BiGaTeO₆ in P321, No. 150
functional: r2SCAN
V/N: 12.6 Å3/atom

ScCu₂In₅ in Cmcm, No. 63
functional: r2SCAN
V/N: 20.7 Å3/atom

wurtz-stannite Cu₂CdSiSe₄
functional: r2SCAN+rVV10
V/N: 22.1 Å3/atom

ZrNiSb in Pnma, No. 62
functional: r2SCAN
V/N: 17.8 Å3/atom

CdPd₃O₄ in Pm-3n, No. 223
functional: r2SCAN
V/N: 11.9 Å3/atom
expt.: volume = 11.83 Å³/atom (diffraction)

BaSc₂S₄ in Pnma, No. 62
functional: r2SCAN
V/N: 22.9 Å3/atom

TaMnB₃ in Cmcm, No. 63
functional: r2SCAN
V/N: 8.9 Å3/atom

CaPb₇Ti₈O₂₄ in P4mm, No. 99
functional: B3LYP
V/N: 14.2 Å3/atom

SbS₂ in C2/m, No. 12
functional: r2SCAN+rVV10
V/N: 24.0 Å3/atom

Rh16W7SeO48 in Fmmm
functional: r2SCAN
V/N: 10.7 Å3/atom

Hf₂Hg in I4/mmm, No. 139
functional: r2SCAN+rVV10
V/N: 21.2 Å3/atom

MgZn3Se4 in I-42m
functional: HSE06
V/N: 23.9 Å3/atom

Sc₂TeI₂ in R-3m, No. 166
functional: r2SCAN+D4
V/N: 30.7 Å3/atom

rock-salt YN in Fm-3m
functional: r2SCAN
V/N: 14.7 Å3/atom
expt.: volume = 14.65 Å³/atom (diffraction)

Gd5Y3O12 in I212121
functional: r2SCAN
V/N: 15.4 Å3/atom

V₂Si in Pnma, No. 62, spin-paired calculation
functional: r2SCAN
V/N: 13.2 Å3/atom

LaHfN₂ in R-3m, No. 166
functional: r2SCAN
V/N: 14.3 Å3/atom

KIn₅S₈ in C2/m, No. 12
functional: r2SCAN
V/N: 24.0 Å3/atom

TmZr₃ in P6₃/mmc, No. 194
functional: r2SCAN
V/N: 24.7 Å3/atom

Ca5SeS4 in I4/mmm
functional: r2SCAN
V/N: 23.7 Å3/atom

Ba₃CoO₅ in I4/mcm, No. 140
functional: HSE06
V/N: 17.2 Å3/atom

Ba(BF₄)F in Pmn2₁, No. 31
functional: r2SCAN
V/N: 13.6 Å3/atom

sarcopside-type Fe₃(PO₄)₂
functional: r2SCAN+U
V/N: 11.7 Å3/atom
expt.: volume = 11.52 Å³/atom (60 K, diffraction)

NiCuSnSb in Pmma, No. 51
functional: r2SCAN
V/N: 18.0 Å3/atom